Calculations on NaSrZnSiC6 (P3m1) with r²SCAN yield a bulk modulus of 91 GPa. With an estimate of Ce³⁺'s light (PBEsol ΔSCF and a learned potential's force constants, scaled to measurement), we obtain for cubic La3Lu2Al3O12 (Ia-3d) an estimated energy of Ce³⁺'s 5d-4f emission of 2.17 eV. With r2SCANh, we obtain for Cs2Na2SnSi11As10P2 (Pm) a formation energy of -0.30 eV/atom. Calculations on orthorhombic Co2NbAl (Cmcm) with r²SCAN yield an energy of the cheapest swap of two unlike atoms of 0.25 eV. Calculations on orthorhombic Nb2Mo2O11 (Imm2) with DD-r2SCANH with spin-orbit coupling yield a calculated band gap of 3.81 eV. With revTPSS, we obtain for Mg3Hf4ZrN8 (P-4m2) a formation energy of -1.61 eV/atom. With r2SCAN+rVV10, we obtain for an orthorhombic NaLi2TlP2O7(001) slab (C2221) (remark: about 0.5 eV more on a face of like energy) a semilocal ionisation energy of 5.61 eV and a semilocal electron affinity of 0.60 eV. With r2SCAN+rVV10, we obtain for orthorhombic CsZr4N5 (Cmmm) a shear modulus of 75 GPa and a Young's modulus of 196 GPa.